Calculated properties

| crystal | space group | system | functional | remark | result | experimental value |
|---|---|---|---|---|---|---|
| cubic BaZn₃Sn₄O₁₂ | Im3̄ | Sn vacancy defect (VSn), in the growth that favours it most | r2SCAN with HSE06 band edges | - | defect formation energy of the +3 charge state for E_F at the valence band edge 2.91 eV; defect formation energy of the 0 charge state for E_F at the valence band edge 6.37 eV; defect formation energy of the -1 charge state for E_F at the valence band edge 8.36 eV; defect formation energy of the -2 charge state for E_F at the valence band edge 10.39 eV; defect formation energy of the -4 charge state for E_F at the valence band edge 13.54 eV | - |
| monoclinic AgMo(SO₄)₂ | C2/m | - | r2SCAN+U | - | m_e* (DOS) 4.8 m_e; effective density of states in the conduction band at 300 K 2.6e+20 cm⁻³; ΔE to next CB (same spin) 0.01 eV; m_h* 8.4 m_e; hole DOS effective mass 8.0 m_e; effective DOS N_v (T = 300 K) 5.6e+20 cm⁻³ | - |
| monoclinic Ce₂NiIr | P2₁/m | - | r2SCAN | - | principal component of the electric field gradient at the iridium site -26.8 ×10²¹ V/m²; (V_xx − V_yy)/V_zz at the Ir site 0.82 | - |
| tetragonal Sr₂Cu₂ZnO₂S₂ | I4/mmm | - | GW (G₀W₀@r2SCAN) | - | calculated minimum direct band gap 2.55 eV; calculated energy gap including spin-orbit interaction 2.54 eV; calculated direct gap E_g,dir with spin-orbit coupling included 2.54 eV | band gap = 2.7 eV |
| trigonal magnesium aluminate | P3m1 | - | r2SCAN | signs depend on the cell's orientation | lattice-mediated part of the Pockels coefficient r33 0.04 pm/V; lattice-mediated part of the Pockels coefficient r22 -0.04 pm/V; lattice-mediated part of the Pockels coefficient r51 -0.05 pm/V; lattice-mediated part of the Pockels coefficient r13 0.00 pm/V | - |
| monoclinic silver titanate | C2/c | holes in the valence band | r2SCAN+SOC | - | maximum power factor divided by relaxation time at 600 K 15 ×10¹⁰ W/(m K² s) | - |
| hexagonal La₃IrPt₂Sn₃ | P6̄2m | - | r2SCAN | - | Ir quadrupolar coupling constant C_Q (absolute value) 74.4 MHz; highest Ir NQR frequency 37.2 MHz; principal component of the electric field gradient at the platinum site 48.0 ×10²¹ V/m²; (V_xx − V_yy)/V_zz at the Pt site 0.00 | - |
| Si₃₇Te₃₉Se₂₄ glass | - | - | r2SCAN | a learned potential made the glass | ε_s 8.422 | - |
| BeGeAs2 | I-42d | As on Ge's site | HSE06 | further charges may be stable | (+/0) thermodynamic transition level above the valence band edge 0.85 eV; donor ionization energy (+/0) 0.44 eV | - |
| W₀.₇₅Cr₀.₂₅Te₂ | P6₃/mmc | substitutionally disordered alloy | HSE06 | - | calculated E_g 0.56 eV | - |
| hexagonal CaMn₂Ga₉ | P6/mmm | - | r2SCAN+SOC | - | m_L(Mn) with spins along the c direction 0.014 μB; manganese orbital moment m_orb for S ∥ a 0.016 μB | - |
| monoclinic La₂ScInO₆ | P2₁/c | holes in the valence band | HSE06+SOC | - | maximum power factor divided by relaxation time at 300 K 9.3 ×10¹⁰ W/(m K² s); maximum power factor divided by relaxation time at 600 K 19 ×10¹⁰ W/(m K² s); maximum power factor divided by relaxation time at 900 K 25 ×10¹⁰ W/(m K² s) | - |
| W2O3(PO4)2 | Pnma | interstitial W, in the growth that favours it most | r2SCAN with HSE06 band edges | - | defect formation energy of the +4 charge state for E_F at the valence band edge -8.02 eV; defect formation energy of the +3 charge state for E_F at the valence band edge -5.30 eV | - |
| monoclinic Ti₈PdSn₂ | C2/m | - | r2SCAN+SOC | - | magneto-crystalline anisotropy energy density K_MCA 0.071 MJ/m³; magnetocrystalline anisotropy energy 0.011 meV per magnetic atom | - |
| Mn2Ga | I4/mmm | - | r2SCAN+SOC | - | m_L(Mn) with spins along the c direction 0.010 μB; manganese orbital moment m_orb for S ∥ a 0.010 μB | - |
| Y3Mg3Au2Al | P-62m | - | r2SCAN | - | principal component of the electric field gradient at the gold site 18.6 ×10²¹ V/m²; (V_xx − V_yy)/V_zz at the Au site 0.00; Au quadrupolar coupling constant C_Q (absolute value) 245 MHz; highest Au NQR frequency 123 MHz | - |